Simulation summary

[LDA] BiInO3 (P63/mmc) (remark: doubtful: it includes the strain energy of another functional's geometry): ΔH_f = -1.65 eV/atom
[r²SCAN+D3(BJ)] 1T-VTe2 (P-3m1): V/N = 25.6 A^3/atom; vs measured: VTe2 (C2/m): volume = 24.47 Å³/atom (diffraction)
[r2SCAN] RbAlP (C2/m): calculated VBM–CBM gap = 0.90 eV
[MACE-MPA-0 (machine-learned potential)] TiWMoCo (Imm2): V/N = 14.8 A^3/atom